Calculated properties

## monoclinic As2Te3(100), 13.9 Å slab
DFT (PBE) results
computed minimum direct band gap: 0.671 eV
expt.: bulk As2Te3 (C2/m): band gap = 1.0 eV (298 K)

## FeTeSe (Pmn21)
DFT (PBEsol) results
remark: doubtful: the gap is so narrow that the bands may be crossed or inverted
computed minimum direct band gap: 0.522 eV

## Cd3Se2Te(110) (Cmc21), 4.3 Å slab
r2SCAN meta-GGA results
computed minimum direct band gap: 2.563 eV

## ordered In0.5Al0.5Sb(11-20) (P3m1), 8.9 Å slab
DFT-LDA results
computed minimum direct band gap: 1.243 eV

## zinc-blende AlN(110), 10.8 Å slab
DFT (PBE) results
computed minimum direct band gap: 2.693 eV
expt.: AlN (F-43m): smallest direct gap = 5.93 eV (film, spectroscopic ellipsometry)

## tetragonal SiS2(110) (I-42d), 11.4 Å slab
DFT (PBE) results
computed minimum direct band gap: 2.450 eV

## thortveitite-type In2Ge2O7 (C2/m), (110) surface, 15.7 Å film
HSE06@PBE results
computed minimum direct band gap: 3.623 eV
expt.: bulk In2Ge2O7 (C2/m): band gap = 4.43 eV

## ordered Si0.5Ge0.5(100) (Pmma), film thickness: 7.9 Å, termination: H
vdW-DF-cx results
computed minimum direct band gap: 1.374 eV